{"compound": "NbAu", "space_group": "Cmme", "method": "SevenNet-l3i5 (machine-learned potential)", "remark": "doubtful: it relaxed to a cell whose proportions differ from the given one's by over 8%", "atomic volume [Å^3/atom]": 18.1}
{"compound": "RbSbO₂", "space_group": "C2/c", "method": "MACE-MPA-0 (machine-learned potential)", "atomic volume [Å^3/atom]": 22.3}
{"compound": "Cd₄HgSeTe₄", "space_group": "I4̄", "method": "PBEsol", "atomic volume [Å^3/atom]": 33.0}
{"compound": "Ir₄Sb₄TeS₃", "space_group": "R3", "method": "r2SCAN", "atomic volume [Å^3/atom]": 19.7}
{"compound": "Ca₂AuGa", "space_group": "Fm3̄m", "method": "r2SCAN", "atomic volume [Å^3/atom]": 23.8}
{"compound": "ZnCdGe2As4", "space_group": "P1", "method": "MACE-MPA-0 (machine-learned potential)", "atomic volume [Å^3/atom]": 24.9}
{"compound": "HgZn₂SSe₂", "space_group": "Imm2", "method": "PET-OMat-S (machine-learned potential)", "atomic volume [Å^3/atom]": 24.6}
{"compound": "Hf₆ZnSn₂", "space_group": "P6̄2m", "method": "PBEsol", "atomic volume [Å^3/atom]": 20.7}
{"compound": "Ba₂CaB₂Se₆", "space_group": "C2/m", "method": "PBEsol", "atomic volume [Å^3/atom]": 26.6}
{"compound": "W₃IrPtAl₃", "space_group": "P3", "method": "PBEsol", "atomic volume [Å^3/atom]": 15.0}
{"compound": "Ti₄MoBi", "space_group": "C2/m", "method": "r2SCAN", "atomic volume [Å^3/atom]": 17.7}
{"compound": "Ag₄Zn₅", "space_group": "I4/mmm", "method": "r2SCAN", "atomic volume [Å^3/atom]": 15.4}
{"compound": "La₃MoW₂N₆", "space_group": "C2/m", "method": "PET-OMAD-S (machine-learned potential)", "atomic volume [Å^3/atom]": 14.3}
{"compound": "Ag₂ClBr", "space_group": "Fmm2", "method": "MACE-MPA-0 (machine-learned potential)", "atomic volume [Å^3/atom]": 33.5}
{"compound": "NbMoC₂", "space_group": "P6̄2m", "method": "WC", "atomic volume [Å^3/atom]": 10.8}
{"compound": "LaYMg₅Cd", "space_group": "P4/mmm", "method": "SevenNet-0 (machine-learned potential)", "atomic volume [Å^3/atom]": 24.8}
{"compound": "Ti₂TaMo₂", "space_group": "R3̄m", "method": "PBEsol", "atomic volume [Å^3/atom]": 16.0}
{"compound": "L21 MnRh₂Al", "method": "SevenNet-0 (machine-learned potential)", "atomic volume [Å^3/atom]": 13.8}
{"compound": "rutile MgF2", "space_group": "P42/mnm", "method": "GAM", "atomic volume [Å^3/atom]": 11.3, "experiment": "volume = 10.73 Å³/atom (diffraction)"}
{"compound": "BaMgAsF", "space_group": "P4/nmm", "method": "r2SCAN", "atomic volume [Å^3/atom]": 23.2}
{"compound": "Ga₄P₃Bi", "space_group": "P4̄3m", "method": "HSEsol", "atomic volume [Å^3/atom]": 22.2}
{"compound": "LaCoAs₂", "space_group": "P4/nmm", "method": "PBEsol", "atomic volume [Å^3/atom]": 19.4}
{"compound": "AgBi2Se3Cl", "space_group": "P21/m", "method": "PBEsol", "atomic volume [Å^3/atom]": 24.8, "experiment": "volume = 25.25 Å³/atom (diffraction)"}
{"compound": "double perovskite K₂LiAlH₆", "method": "TPSSh", "atomic volume [Å^3/atom]": 11.5}